Relaxed structures from a DFT study of Pb on Sc's site in Sc2O3 (Ia-3)

They can include metastable forms and reference structures, such as a clean host or a free molecule. Learned potentials proposed many of the starting structures, and made any amorphous part.

A periodic cell (O96PbSc63, atomic moments summing to 0.9 μB), relaxed in r2SCAN:
160
Lattice="-9.8336 -9.8336 0 -9.8336 0 -9.8336 0 -9.8336 -9.8336" pbc="T T T"
O -11.347 -11.187 -18.594
O -13.824 -13.37 -18.374
O -16.031 -15.684 -18.269
Sc -12.65 -14.762 -17.207
Sc -11.987 -9.809 -17.159
Sc -14.75 -12.293 -16.856
Sc -9.838 -7.354 -16.834
O -8.547 -8.891 -16.156
O -16.037 -13.815 -16.146
O -13.471 -10.771 -16.126
O -15.684 -18.269 -16.031
O -13.815 -16.147 -16.037
O -10.772 -11.226 -16.002
O -18.269 -16.032 -15.685
O -13.353 -13.461 -15.687
O -11.221 -8.539 -15.651
Sc -17.207 -12.65 -14.761
Sc -12.293 -16.856 -14.749
Sc -14.747 -14.747 -14.747
Sc -12.289 -11.942 -14.736
Sc -9.829 -9.834 -14.744
Sc -7.378 -7.726 -14.75
O -13.37 -18.374 -13.823
O -16.147 -16.037 -13.815
O -11.222 -13.457 -13.809
O -8.435 -11.124 -13.81
O -13.358 -8.542 -13.811
O -10.77 -16.126 -13.472
O -15.686 -13.353 -13.461
O -13.809 -11.222 -13.458
O -8.892 -8.438 -13.462
O -10.771 -6.307 -13.458
O -13.46 -15.687 -13.353
O -18.374 -13.824 -13.37
O -8.542 -13.812 -13.358
O -6.21 -8.896 -13.36
O -11.116 -10.77 -13.342
Sc -14.761 -17.207 -12.649
Sc -9.828 -12.29 -12.638
Sc -16.855 -14.75 -12.294
Sc -11.941 -14.735 -12.289
Sc -12.637 -9.829 -12.291
Sc -7.725 -9.834 -12.291
Sc -2.833 -9.83 -12.314
Sc -11.941 -4.917 -12.289
Sc -9.808 -17.159 -11.987
Sc -14.735 -12.289 -11.941
Sc -4.916 -12.289 -11.941
Sc -9.834 -7.375 -11.942
O -11.187 -18.594 -11.347
O -8.539 -15.651 -11.221
O -13.457 -13.809 -11.221
O -18.594 -11.347 -11.187
O -16.002 -10.772 -11.227
O -6.205 -10.775 -11.23
O -11.12 -8.891 -11.225
O -8.543 -5.857 -11.232
O -10.77 -13.341 -11.115
O -8.891 -11.225 -11.12
O -13.81 -8.436 -11.124
O -4.016 -8.446 -11.128
O -5.855 -6.308 -11.125
O -10.776 -3.51 -11.12
O -11.226 -16.003 -10.772
O -16.126 -13.471 -10.77
O -6.307 -13.457 -10.77
O -13.342 -11.116 -10.77
O -3.51 -11.121 -10.776
O -8.442 -8.547 -10.776
O -11.23 -6.205 -10.775
Sc -2.508 -7.68 -9.859
Sc -7.354 -16.835 -9.838
Sc -9.834 -14.744 -9.828
Sc -12.29 -12.637 -9.827
Sc -17.159 -11.987 -9.808
Sc -7.375 -11.942 -9.834
Sc -14.744 -9.829 -9.834
Sc -9.833 -9.834 -9.833
Sc -4.923 -9.839 -9.833
Sc -12.291 -7.725 -9.833
Sc -7.376 -7.03 -9.84
Sc -9.832 -4.923 -9.838
Sc -4.917 -4.917 -9.833
Sc -12.314 -2.834 -9.829
O -8.437 -13.462 -8.892
O -11.225 -11.12 -8.891
O -6.325 -8.551 -8.897
O -16.157 -8.547 -8.891
O -13.36 -6.21 -8.896
O -3.541 -6.196 -8.897
O -8.441 -3.664 -8.894
O -8.897 -6.326 -8.552
O -8.892 -16.157 -8.547
O -13.812 -13.359 -8.542
O -15.652 -11.221 -8.539
O -5.857 -11.232 -8.543
O -10.776 -8.442 -8.546
O -1.071 -8.323 -8.483
O -11.124 -13.81 -8.435
O -8.546 -10.776 -8.442
O -13.462 -8.892 -8.437
O -3.664 -8.895 -8.441
O -6.21 -5.858 -8.445
O -11.128 -4.017 -8.446
O -8.482 -1.072 -8.323
Sc -9.833 -12.291 -7.724
Sc -14.751 -7.378 -7.726
Sc -4.932 -7.378 -7.726
Sc -9.859 -2.508 -7.68
Sc -7.726 -14.751 -7.378
Sc -16.835 -9.837 -7.354
Sc -11.942 -9.834 -7.375
Sc -7.03 -9.839 -7.376
Sc -7.726 -4.932 -7.378
Sc -2.812 -4.917 -7.373
Sc -9.839 -7.377 -7.029
Sc -4.907 -2.46 -7.018
O -13.458 -10.771 -6.307
O -8.551 -8.897 -6.324
O -11.125 -5.855 -6.309
O -1.293 -5.844 -6.298
O -6.207 -3.98 -6.314
O -8.896 -13.36 -6.21
O -10.775 -11.23 -6.205
O -5.857 -8.445 -6.209
O -3.981 -6.314 -6.206
O -8.897 -3.541 -6.195
O -6.309 -11.125 -5.856
O -11.232 -8.543 -5.856
O -8.445 -6.21 -5.858
O -3.521 -3.631 -5.852
O -6.298 -1.293 -5.844
Sc -12.289 -11.942 -4.917
Sc -9.838 -9.833 -4.923
Sc -4.917 -9.834 -4.917
Sc -7.378 -7.725 -4.931
Sc -2.46 -7.017 -4.906
Sc -9.834 -4.917 -4.917
Sc -4.92 -4.92 -4.92
Sc 0 -4.917 -4.917
Sc -7.374 -2.812 -4.917
Sc -4.917 0 -4.917
O -8.445 -11.128 -4.016
O -6.314 -6.206 -3.98
O -1.398 -3.636 -3.983
O -8.894 -8.441 -3.664
O -5.852 -3.52 -3.63
O -3.983 -1.398 -3.636
O -11.12 -10.777 -3.51
O -6.196 -8.897 -3.541
O -3.63 -5.852 -3.521
Sc -9.829 -12.314 -2.834
Sc -4.917 -7.374 -2.811
Sc -7.68 -9.859 -2.508
Sc -7.017 -4.906 -2.46
O -3.636 -3.983 -1.398
O -5.844 -6.298 -1.293
O -8.323 -8.483 -1.071
Sc -4.917 -4.917 0
Pb -0.002 -0.003 -0.002

A periodic cell (O48PbSc31, charge +1), relaxed in HSE06:
80
Lattice="0 0 -9.8336 0 9.8336 0 9.8336 0 0" pbc="T T T"
Sc 2.479 2.831 -9.822
Sc 2.509 7.693 -9.829
O 3.522 1.292 -8.892
O 6.299 3.632 -8.896
O 1.39 6.204 -8.886
O 8.415 8.531 -8.871
O 8.867 1.417 -8.534
O 0.942 3.523 -8.543
O 5.852 6.304 -8.545
O 3.975 8.442 -8.542
O 6.203 0.949 -8.445
O 3.626 3.979 -8.446
O 8.538 5.859 -8.445
O 1.3 8.868 -8.419
Sc 4.913 2.462 -7.723
Sc 9.825 7.324 -7.695
Sc 2.83 0.013 -7.356
Sc 2.112 4.914 -7.374
Sc 7.017 4.92 -7.37
Sc 7.692 0.007 -7.327
Sc 0.012 2.48 -7.005
Sc 4.912 7.367 -7.02
O 1.292 0.943 -6.313
O 8.542 3.98 -6.306
O 3.623 5.857 -6.306
O 6.2 8.893 -6.303
O 3.978 1.389 -6.208
O 5.856 3.53 -6.212
O 0.939 6.301 -6.203
O 8.882 8.442 -6.207
O 8.442 1.294 -5.861
O 1.389 3.627 -5.857
O 6.303 6.209 -5.86
O 3.529 8.543 -5.856
Sc -0.001 -0.001 -4.92
Sc 4.916 -0.001 -4.919
Sc 2.461 2.113 -4.922
Sc 7.366 2.816 -4.923
Sc 4.916 4.917 -4.919
Sc 9.832 4.917 -4.919
Sc 2.465 7.018 -4.916
Sc 7.37 7.72 -4.916
O 6.303 1.291 -3.983
O 3.529 3.624 -3.979
O 8.443 6.205 -3.982
O 1.39 8.539 -3.977
O 0.948 1.391 -3.632
O 8.893 3.532 -3.635
O 3.975 6.303 -3.627
O 5.853 8.444 -3.63
O 3.632 0.94 -3.536
O 6.208 3.976 -3.533
O 1.29 5.853 -3.532
O 8.539 8.891 -3.526
Sc 4.918 2.466 -2.817
Sc 9.818 7.353 -2.835
Sc 2.814 4.913 -2.469
Sc 7.718 4.92 -2.465
Sc 2.14 9.826 -2.512
Sc 7 9.819 -2.482
Sc 0.006 2.509 -2.142
Sc 4.919 7.371 -2.116
O 8.53 0.965 -1.42
O 1.293 3.975 -1.393
O 6.204 5.854 -1.393
O 3.628 8.883 -1.394
O 5.857 1.391 -1.296
O 3.979 3.53 -1.292
O 8.889 6.31 -1.296
O 0.964 8.416 -1.304
O 1.416 1.301 -0.968
O 8.441 3.629 -0.953
O 3.531 6.201 -0.943
O 6.309 8.54 -0.946
Sc 4.915 0 -0.003
Pb 9.833 0.001 -0.002
Sc 7.323 2.141 -0.009
Sc 4.916 4.917 -0.002
Sc 9.832 4.916 -0.002
Sc 7.352 7.001 -0.016

A periodic cell (O48PbSc31, charge -1), relaxed in HSE06 with forces of up to 0.12 eV/Å left:
80
Lattice="0 0 -9.8336 0 9.8336 0 9.8336 0 0" pbc="T T T"
Sc 7.36 7.01 -9.798
Sc 2.5 7.662 -9.8
O 3.483 1.278 -8.891
O 6.27 3.631 -8.901
O 1.394 6.142 -8.893
O 8.241 8.425 -8.652
O 0.943 3.483 -8.559
O 3.623 3.972 -8.455
O 5.842 6.274 -8.529
O 4.04 8.439 -8.538
O 6.14 0.943 -8.441
O 8.664 1.576 -8.437
O 8.536 5.789 -8.441
O 1.397 8.665 -8.259
Sc 4.891 2.446 -7.731
Sc 9.795 7.336 -7.665
Sc 2.102 4.891 -7.39
Sc 7.011 4.893 -7.377
Sc 2.819 9.798 -7.365
Sc 7.661 0.036 -7.336
Sc 9.796 2.472 -7.016
Sc 4.939 7.373 -7.015
O 1.276 0.945 -6.353
O 8.524 3.988 -6.278
O 3.628 5.846 -6.317
O 6.199 8.898 -6.272
O 3.971 1.382 -6.211
O 5.846 3.519 -6.205
O 0.934 6.271 -6.204
O 8.894 8.441 -6.139
O 1.38 3.624 -5.864
O 8.439 1.297 -5.795
O 6.315 6.204 -5.848
O 3.557 8.526 -5.848
Sc -0.001 0.002 -4.916
Sc 4.915 0.001 -4.92
Sc 2.445 2.104 -4.944
Sc 7.373 2.818 -4.895
Sc 0 4.916 -4.92
Sc 4.916 4.917 -4.92
Sc 2.459 7.013 -4.942
Sc 7.387 7.731 -4.894
O 6.273 1.306 -3.993
O 3.519 3.63 -3.988
O 8.451 6.21 -3.977
O 1.393 8.538 -4.046
O 0.942 1.396 -3.694
O 3.631 0.936 -3.564
O 8.897 3.564 -3.636
O 1.307 5.843 -3.562
O 3.986 6.314 -3.631
O 5.859 8.452 -3.626
O 6.204 3.988 -3.521
O 8.556 8.888 -3.482
Sc 4.895 2.459 -2.824
Sc 0.037 7.359 -2.825
Sc 7.01 0.038 -2.477
Sc 2.818 4.939 -2.461
Sc 2.17 9.798 -2.501
Sc 7.732 4.943 -2.447
Sc 0.034 2.5 -2.174
Sc 4.942 7.388 -2.105
O 8.423 1.185 -1.594
O 1.296 4.041 -1.396
O 6.209 5.86 -1.383
O 1.185 8.242 -1.412
O 3.695 8.894 -1.396
O 5.787 1.394 -1.297
O 3.987 3.557 -1.31
O 8.888 6.354 -1.279
O 1.576 1.398 -1.171
O 8.438 3.696 -0.941
O 3.564 6.2 -0.938
O 6.352 8.556 -0.948
Sc 4.917 -0.001 -0.001
Sc 7.335 2.171 -0.039
Sc 2.469 2.82 -0.037
Sc 0 4.918 -0.002
Sc 4.915 4.915 -0.002
Pb 9.814 9.817 -0.019

A periodic cell (O48PbSc31, net moment 1 μB), relaxed in HSE06:
80
Lattice="0 0 -9.8336 0 9.8336 0 9.8336 0 0" pbc="T T T"
Sc 7.356 7.003 -9.827
Sc 2.504 7.674 -9.82
O 3.5 1.282 -8.893
O 6.285 3.631 -8.899
O 1.391 6.17 -8.891
O 8.334 8.479 -8.765
O 0.944 3.499 -8.553
O 8.761 1.496 -8.485
O 3.626 3.975 -8.45
O 5.848 6.29 -8.539
O 4.008 8.438 -8.544
O 6.17 0.942 -8.444
O 8.539 5.822 -8.445
O 1.351 8.758 -8.34
Sc 4.902 2.451 -7.73
Sc 9.814 7.328 -7.682
Sc 2.106 4.901 -7.383
Sc 7.014 4.906 -7.375
Sc 2.827 9.82 -7.361
Sc 7.678 0.016 -7.334
Sc 9.823 2.474 -7.01
Sc 4.925 7.369 -7.018
O 1.284 0.941 -6.337
O 8.535 3.983 -6.295
O 3.625 5.85 -6.313
O 6.2 8.893 -6.291
O 3.976 1.383 -6.211
O 5.851 3.522 -6.211
O 0.937 6.285 -6.204
O 8.887 8.439 -6.176
O 1.385 3.624 -5.86
O 6.309 6.205 -5.855
O 3.541 8.533 -5.852
O 8.441 1.291 -5.828
Sc 2.453 2.104 -4.934
Sc 7.371 2.816 -4.913
Sc 0 4.915 -4.92
Sc 4.916 4.915 -4.921
Sc 2.461 7.013 -4.928
Sc 7.379 7.726 -4.906
Sc -0.001 9.831 -4.921
Sc 4.917 9.831 -4.92
O 6.291 1.296 -3.988
O 3.523 3.624 -3.986
O 8.446 6.205 -3.981
O 1.392 8.537 -4.012
O 0.944 1.39 -3.665
O 3.633 0.936 -3.551
O 8.895 3.544 -3.638
O 3.981 6.306 -3.629
O 5.856 8.445 -3.629
O 6.207 3.979 -3.528
O 1.297 5.846 -3.545
O 8.549 8.887 -3.503
Sc 4.907 2.46 -2.823
Sc 0.009 7.354 -2.831
Sc 7.005 0.008 -2.479
Sc 2.817 4.922 -2.466
Sc 7.727 4.928 -2.457
Sc 2.157 9.814 -2.509
Sc 0.017 2.501 -2.159
Sc 4.93 7.378 -2.11
O 8.482 1.07 -1.501
O 1.293 4.006 -1.396
O 6.206 5.854 -1.39
O 1.071 8.335 -1.355
O 3.66 8.886 -1.396
O 5.824 1.391 -1.297
O 3.984 3.539 -1.302
O 8.888 6.331 -1.288
O 1.498 1.349 -1.076
O 8.44 3.659 -0.949
O 3.547 6.197 -0.942
O 6.332 8.547 -0.948
Pb 9.831 -0.001 -0.002
Sc 7.33 2.153 -0.02
Sc 2.475 2.826 -0.013
Sc 4.916 4.915 -0.003
Sc 9.832 4.914 -0.004
Sc 4.917 9.831 -0.003

A periodic cell (O48PbSc31, charge +1), relaxed in DD-RSH-CAM:
80
Lattice="0 0 -9.8336 0 9.8336 0 9.8336 0 0" pbc="T T T"
Sc 2.477 2.828 -9.822
Sc 2.506 7.695 -9.829
O 3.53 1.296 -8.89
O 6.295 3.628 -8.894
O 1.384 6.209 -8.885
O 8.428 8.534 -8.878
O 6.208 0.951 -8.451
O 8.874 1.404 -8.537
O 0.945 3.53 -8.54
O 3.623 3.976 -8.452
O 8.536 5.864 -8.45
O 5.856 6.299 -8.543
O 3.97 8.448 -8.54
O 1.297 8.875 -8.433
Sc 4.914 2.463 -7.721
Sc 9.827 7.327 -7.696
Sc 2.827 0.014 -7.358
Sc 2.113 4.915 -7.373
Sc 7.019 4.919 -7.37
Sc 7.694 0.007 -7.33
Sc 0.013 2.478 -7.007
Sc 4.912 7.367 -7.022
O 1.295 0.945 -6.305
O 8.54 3.976 -6.301
O 3.62 5.859 -6.3
O 6.204 8.891 -6.299
O 3.975 1.384 -6.211
O 5.858 3.536 -6.214
O 0.94 6.296 -6.207
O 8.88 8.447 -6.212
O 8.447 1.296 -5.865
O 1.383 3.624 -5.86
O 6.297 6.212 -5.863
O 3.534 8.542 -5.86
Sc 4.916 -0.001 -4.919
Sc 2.461 2.115 -4.921
Sc 7.366 2.814 -4.923
Sc 4.916 4.917 -4.919
Sc 9.832 4.916 -4.919
Sc 2.465 7.021 -4.917
Sc 7.369 7.718 -4.916
Sc -0.001 9.832 -4.92
O 6.297 1.293 -3.979
O 3.536 3.621 -3.977
O 8.448 6.208 -3.979
O 1.385 8.537 -3.972
O 0.95 1.385 -3.627
O 8.89 3.537 -3.63
O 3.972 6.297 -3.624
O 5.856 8.449 -3.628
O 3.628 0.942 -3.54
O 6.21 3.972 -3.538
O 1.292 5.857 -3.538
O 8.536 8.889 -3.533
Sc 4.918 2.465 -2.814
Sc 9.817 7.355 -2.833
Sc 2.812 4.912 -2.469
Sc 7.716 4.919 -2.466
Sc 2.139 9.828 -2.509
Sc 7.002 9.819 -2.481
Sc 0.006 2.506 -2.14
Sc 4.918 7.371 -2.119
O 8.533 0.958 -1.407
O 1.295 3.971 -1.387
O 6.207 5.856 -1.387
O 3.623 8.88 -1.389
O 5.862 1.386 -1.298
O 3.975 3.535 -1.294
O 8.888 6.303 -1.299
O 0.957 8.43 -1.302
O 1.403 1.298 -0.961
O 8.446 3.624 -0.956
O 3.536 6.205 -0.945
O 6.302 8.537 -0.947
Pb -0.001 0.001 -0.002
Sc 4.915 0 -0.004
Sc 7.327 2.139 -0.008
Sc 4.916 4.917 -0.002
Sc 9.831 4.916 -0.002
Sc 7.354 7.002 -0.017

A periodic cell (O48PbSc31, charge -1), relaxed in DD-RSH-CAM with forces of up to 0.17 eV/Å left:
80
Lattice="0 0 -9.8336 0 9.8336 0 9.8336 0 0" pbc="T T T"
Sc 7.359 7.013 -9.797
Sc 2.497 7.659 -9.805
O 3.489 1.28 -8.888
O 6.264 3.629 -8.9
O 1.389 6.143 -8.891
O 8.247 8.421 -8.651
O 0.947 3.49 -8.556
O 3.62 3.969 -8.46
O 5.844 6.269 -8.527
O 4.036 8.443 -8.538
O 6.14 0.944 -8.446
O 8.662 1.57 -8.433
O 8.536 5.793 -8.446
O 1.402 8.663 -8.266
Sc 4.892 2.446 -7.73
Sc 9.799 7.339 -7.664
Sc 2.103 4.892 -7.39
Sc 7.013 4.893 -7.378
Sc 2.817 9.797 -7.364
Sc 7.659 0.031 -7.34
Sc 9.795 2.473 -7.018
Sc 4.939 7.374 -7.017
O 1.279 0.949 -6.347
O 8.522 3.986 -6.272
O 3.626 5.849 -6.311
O 6.201 8.897 -6.266
O 3.968 1.377 -6.214
O 5.85 3.525 -6.207
O 0.935 6.266 -6.206
O 8.892 8.446 -6.14
O 1.375 3.621 -5.866
O 6.309 6.206 -5.852
O 3.562 8.524 -5.85
O 8.443 1.297 -5.8
Sc -0.001 0.002 -4.917
Sc 4.915 0.001 -4.92
Sc 2.445 2.105 -4.943
Sc 7.374 2.815 -4.895
Sc 0 4.916 -4.92
Sc 4.916 4.917 -4.92
Sc 2.458 7.016 -4.942
Sc 7.387 7.731 -4.895
O 6.268 1.308 -3.991
O 3.525 3.628 -3.985
O 8.457 6.213 -3.974
O 1.389 8.537 -4.042
O 0.943 1.391 -3.694
O 3.629 0.937 -3.57
O 8.896 3.57 -3.634
O 1.309 5.846 -3.568
O 3.983 6.308 -3.629
O 5.862 8.457 -3.623
O 6.207 3.985 -3.527
O 8.553 8.885 -3.489
Sc 4.895 2.458 -2.821
Sc 0.038 7.359 -2.822
Sc 7.012 0.04 -2.477
Sc 2.815 4.939 -2.46
Sc 2.172 9.802 -2.498
Sc 7.731 4.942 -2.447
Sc 0.029 2.496 -2.175
Sc 4.941 7.387 -2.106
O 8.419 1.186 -1.587
O 1.296 4.036 -1.392
O 6.212 5.863 -1.378
O 1.186 8.249 -1.416
O 3.694 8.892 -1.391
O 5.791 1.39 -1.297
O 3.985 3.562 -1.312
O 8.885 6.348 -1.282
O 1.57 1.403 -1.173
O 6.346 8.554 -0.951
O 8.443 3.696 -0.943
O 3.57 6.202 -0.939
Sc 4.917 -0.001 -0.001
Sc 7.338 2.172 -0.035
Sc 2.47 2.818 -0.039
Sc -0.001 4.918 -0.002
Sc 4.915 4.915 -0.002
Pb 9.815 9.818 -0.018

A periodic cell (O48PbSc31, net moment 1 μB), relaxed in DD-RSH-CAM with forces of up to 0.11 eV/Å left:
80
Lattice="0 0 -9.8336 0 9.8336 0 9.8336 0 0" pbc="T T T"
Sc 7.357 7.006 -9.827
Sc 2.5 7.674 -9.824
O 3.506 1.284 -8.891
O 6.28 3.628 -8.898
O 1.386 6.172 -8.89
O 8.345 8.479 -8.77
O 8.765 1.485 -8.485
O 0.946 3.505 -8.55
O 3.623 3.972 -8.456
O 5.85 6.285 -8.537
O 4.003 8.442 -8.543
O 6.173 0.944 -8.45
O 8.538 5.828 -8.449
O 1.351 8.762 -8.352
Sc 4.903 2.451 -7.729
Sc 9.818 7.333 -7.682
Sc 2.107 4.902 -7.382
Sc 7.017 4.906 -7.377
Sc 2.825 9.82 -7.362
Sc 7.678 0.013 -7.339
Sc 9.822 2.474 -7.012
Sc 4.925 7.371 -7.02
O 1.287 0.944 -6.331
O 8.533 3.981 -6.29
O 3.623 5.854 -6.307
O 6.203 8.893 -6.286
O 3.973 1.378 -6.214
O 5.854 3.528 -6.214
O 0.938 6.281 -6.207
O 8.886 8.444 -6.178
O 1.38 3.621 -5.863
O 6.304 6.208 -5.858
O 3.545 8.531 -5.855
O 8.445 1.292 -5.833
Sc 2.453 2.105 -4.933
Sc 7.372 2.813 -4.913
Sc 0 4.915 -4.92
Sc 4.916 4.915 -4.921
Sc 2.46 7.015 -4.928
Sc 7.379 7.725 -4.907
Sc -0.001 9.831 -4.921
Sc 4.917 9.831 -4.921
O 6.287 1.298 -3.985
O 3.529 3.621 -3.983
O 8.452 6.208 -3.978
O 1.387 8.537 -4.006
O 0.945 1.385 -3.663
O 3.631 0.937 -3.556
O 8.894 3.549 -3.635
O 3.978 6.301 -3.626
O 5.859 8.451 -3.626
O 6.21 3.976 -3.534
O 1.299 5.849 -3.55
O 8.546 8.885 -3.509
Sc 4.907 2.458 -2.82
Sc 0.01 7.355 -2.828
Sc 7.008 0.009 -2.478
Sc 2.815 4.922 -2.464
Sc 7.726 4.927 -2.457
Sc 2.157 9.817 -2.505
Sc 0.014 2.497 -2.159
Sc 4.928 7.378 -2.111
O 8.482 1.066 -1.49
O 1.294 4.001 -1.391
O 6.209 5.856 -1.385
O 1.067 8.347 -1.355
O 3.657 8.885 -1.391
O 5.829 1.387 -1.297
O 3.982 3.544 -1.303
O 8.886 6.325 -1.291
O 1.487 1.349 -1.072
O 8.444 3.656 -0.951
O 6.326 8.544 -0.95
O 3.551 6.199 -0.943
Pb 9.831 -0.001 -0.002
Sc 7.334 2.153 -0.016
Sc 2.475 2.823 -0.013
Sc 4.916 4.915 -0.003
Sc 9.832 4.914 -0.004
Sc 4.917 9.831 -0.003
